DFT results

| Compound | Space group | Theory | Volume [Å³ per atom] | measured |
|---|---|---|---|---|
| ScAlO3 | R32 | DFT (PBE) | 10.3 | ScAlO3 (Pnma): volume = 9.30 Å³/atom (diffraction) |